HSEsol predicts that Zr4CO (P2/m) has a calculated band gap of 0.00 eV.

DFT (LDA) gives Sn2NiZnY (I-4m2) (lattice fixed to that of YZnNiGe2) a calculated band gap of 0.00 eV.

DFT-r2SCAN gives CaPbSSe (R3m) a calculated band gap of 1.99 eV.

DFT-HSE06 predicts that MgSe2 (Pnnm) has a calculated band gap of 2.07 eV.

DFT-HSE06 gives ZnPd2CaSr (Imm2) a calculated band gap of 0.00 eV.

DFT-HSE06 gives SnZrBa2O6 (Fm-3m) (external pressure of 3 GPa) a calculated band gap of 6.10 eV. Experiment gives BaZr0.5Sn0.5O3 (alloy, Pm-3m) at ambient pressure a band gap of 4.2 eV (UV-vis diffuse reflectance at room temperature).

TPSS gives Cu5Sc (F-43m) a calculated band gap of 0.00 eV.

SCAN+rVV10 predicts that SnGeSSe (R3m) (external pressure of 1.5 GPa) has a calculated band gap of 0.28 eV.

mBEEF gives TaAuF6 (P42/mcm) a calculated band gap of 2.16 eV.

HSE12+SOC gives VNb3C2N2 (Pmm2) a calculated band gap of 0.00 eV.

SOGGA predicts that Ga6Ir2CeLa (Amm2) has a calculated band gap of 0.00 eV.

DFT-HSE06 predicts that Cd2MgS3 (Immm) ([010], [001] shear strain component = +4.5%) has a calculated band gap of 1.63 eV.

DFT (LDA) predicts that BiY6O12 (R-3) ([0001] axis strained by -2.4%, remaining dimensions unchanged) has a calculated band gap of 0.00 eV.

HSE06+D3(BJ) gives β-As2Te3 (R-3m) a calculated band gap of 0.25 eV. In the lab, As2Te3 (amorphous) shows an optical gap of 0.83 eV (298 K, Tauc gap).

PBEsol+DMFT predicts that MgNiSb (F-43m) (on the lattice of InNiSb) has a calculated band gap of 0.00 eV.

WC predicts that LaKCs2F6 (Fm-3m) has a calculated band gap of 6.06 eV.

SCAN+rVV10 gives AgHSe (Aem2) (under biaxial strain of +3% in the (100) plane, other dimensions fixed) a calculated band gap of 1.49 eV.

DD-PBE0+SOC predicts that BiRbO2 (C2/c) has a calculated band gap of 3.82 eV.

DFT-HSE06 gives hexagonal ZnTe (P63mc) (uniaxial strain ε = +3% along [0001]) a calculated band gap of 2.04 eV. Experimentally, ZnTe (P63mc) has a band gap of 2.3 eV (nanostructure, micro-photoluminescence of single nanowires at room temperature).

DFT-HSE06 gives CdCaO2 (P3121) a calculated band gap of 2.90 eV. Measurements on Cd0.5Ca0.5O (alloy, Fm-3m) find an optical gap of 2.83 eV.

B3LYP predicts that GaAl3N4 (P-43m) (+1.5% biaxial strain in the (111) plane, other dimensions held) has a calculated band gap of 5.03 eV. In experiments on Al0.75Ga0.25N (alloy, wurtzite, P63mc), the band gap is 5.25 eV (film, 300 K, deep-UV photoluminescence).

GLLB-SC gives hexagonal Be3N2 (ε_biax = -1.2% in the (0001) plane) a calculated band gap of 5.72 eV. In experiments on Be3N2 (Ia-3), the band gap is 3.8 eV (film, ellipsometry).

rSCAN predicts that LuHfB4 (Pmmm) has a calculated band gap of 0.00 eV.

DFT-HSE06 predicts that Zr3ON (R32) has a calculated band gap of 0.00 eV.